Simulation summary

[rev-vdW-DF2] ordered SnS0.5Se0.5 (Pmn21, orthorhombic): density = 5.578 g/cm³, mean distance to the nearest neighbour = 2.716 Å, lattice constant a = 4.109 Å, lattice constant b = 11.46 Å, lattice constant c = 4.406 Å, mean distance from the Sn site to its 3 nearest neighbours = 2.746 Å
[GGA-PBEsol] FePO4 (iron phosphate) (Cmcm, orthorhombic): magnetic moment = 0.8 μB per atom
[r²SCAN] HfGa2CaO6 (R-3, rhombohedral), at 3 GPa (remark: doubtful): hole mass (harmonic mean over directions) = 2.294 m_e
[PET-OMat-S (machine-learned potential)] CuCoNi (I4mm): formation energy = 0.1 eV per atom
[GGA-PBE] ordered HgS0.125Se0.5Te0.375 (P3m1, trigonal): volume = 33 Å³ per atom
[GGA-PBE] PbSiO3 (lead metasilicate) (Pm-3m, cubic), -1.6% biaxial strain in the (111) plane: volume = 10 Å³ per atom; vs experiment: unstrained PbSiO3 (P2/c): volume 14.93 Å³/atom (diffraction)
[PET-OMat-S (machine-learned potential)] ordered SrZr0.5Hf0.5O3 (P4/mmm, tetragonal), at 8 GPa: volume = 14 Å³ per atom
[r²SCAN] Al12CuRu (Amm2, orthorhombic), at 10 GPa: density of states within about 0.4 eV of the Fermi level = 0.361 states/eV per atom
[PET-MAD-S 1.6 (machine-learned potential)] ordered Sc0.5In0.25Al0.25N (R-3m, rhombohedral), R-3m order with 40% unlike pairs: volume = 11 Å³ per atom
[GGA-PBE] Pb2ZnSe3 (Immm): density = 7.482 g/cm³, mean distance to the nearest neighbour = 2.828 Å, lattice constant a = 4.096 Å, lattice constant b = 6.122 Å, lattice constant c = 12.68 Å, mean distance from the Zn site to its 6 nearest neighbours = 2.818 Å
[PBE+SOC] PtZrSe4, ultrathin sheet: ionization energy = 4.9 eV
[rev-vdW-DF2] SnGeBi2Te5 (R3m, rhombohedral): volume = 33 Å³ per atom
[PET-OMat-S (machine-learned potential)] Al2Co4NbTi (Pmm2, orthorhombic): formation energy = -0.3 eV per atom
[GGA-PBE] NbTiO4 (P-4m2, tetragonal), on the lattice of ScNbO4: mean distance to the nearest neighbour = 1.972 Å, mean distance from the Ti site to its 4 nearest neighbours = 1.976 Å
[r²SCAN] beta-HGaO2, +2% biaxial strain in the (001) plane, other dimensions held: energy relative to the unstrained cell = 7.297 meV/atom, mean in-plane stress, positive in tension = 7.014 GPa
[GGA-PBEsol] ordered Ba0.5Sr0.5ZrO3 (Pmm2, orthorhombic), -2% uniaxial strain along [100]: volume = 14 Å³ per atom
[GGA-PBEsol] Pt2CoMn (Pmmm, orthorhombic), -2.4% uniaxial strain along [100]: lattice constant a = 2.636 Å, lattice constant b = 3.705 Å, lattice constant c = 5.388 Å, density = 15.91 g/cm³, mean distance to the nearest neighbour = 2.633 Å, shortest distance from Co to its first shell of neighbours = 2.632 Å
[r²SCAN] Al8Rh2PtRu (C2/m, monoclinic): density of states within about 0.4 eV of the Fermi level = 0.354 states/eV per atom
[WC] SnO2 (tin dioxide) (Fd-3m, cubic) (remark: doubtful): hole mass (harmonic mean over directions) = 3.015 m_e
[PBE+D3(BJ)] Sn3Cd3Zn2O8 (P4mm, tetragonal): volume = 16 Å³ per atom
[HSE] SnSiO4 (P-3m1): calculated smallest direct gap = 3.574 eV
[r²SCAN] CdPb3S2Te2 (Cmm2): density = 7.361 g/cm³, mean distance to the nearest neighbour = 2.909 Å, lattice constant a = 8.584 Å, lattice constant b = 12.69 Å, lattice constant c = 4.364 Å, mean distance from the Pb site to its 4 nearest neighbours = 3.055 Å
[SevenNet-l3i5 (machine-learned potential)] ordered Ge0.5Si0.5O2 (C2, monoclinic), -1.6% biaxial strain in the (001) plane: energy relative to the unstrained cell = 1.760 meV/atom, mean in-plane stress, positive in tension = -1.097 GPa
[GGA-PBEsol] CrCoCl6, ultrathin sheet: largest spin moment on one atom = 2.627 μB